HSE06 predicts that tetragonal ordered CdTe0.2Se0.8 (I-4m2) has a calculated least direct gap of 1.34 eV and a calculated band gap with spin-orbit coupling of 1.11 eV. Experiment gives CdTe0.2Se0.8 (alloy, P63mc) a band gap of 1.56 eV (film, optical absorption).
HSE06 gives trigonal HoCuTeS (P3m1) (remark: 4f levels left out) a calculated least direct gap of 2.57 eV.
HSE06 predicts that triclinic Cr8O21 (P-1) has a calculated least direct gap of 2.59 eV.
HSE06 predicts that orthorhombic AgZn2BO4 (Pmn2_1) has a calculated least direct gap of 3.11 eV and a calculated band gap with spin-orbit coupling of 2.41 eV.
HSE06 gives hexagonal NaSnP (P6_3mc) a calculated least direct gap of 1.81 eV.
HSE06 gives tetragonal BaAu2S2 (I4_1/amd) a calculated least direct gap of 2.56 eV. In the lab, it shows an optical gap of 2.49 eV (at an unstated temperature).
HSE06 predicts that tetragonal Ba3In2O6 (I4/mmm) has a calculated least direct gap of 2.84 eV.
HSE06+D3 predicts that rock-salt PbS has a calculated least direct gap of 0.64 eV, a calculated band gap with spin-orbit coupling of 0.13 eV, a density of 7.86 g/cm³ and an energy above competing phases of -305 meV/atom. Measurements on PbS (Fm-3m) find a smallest direct gap of 0.41 eV (rocksalt, 300 K, direct), a band gap of 0.4 eV (galena) and a density of 7.57 g/cm³ (galena, 295.55 K, natural galena).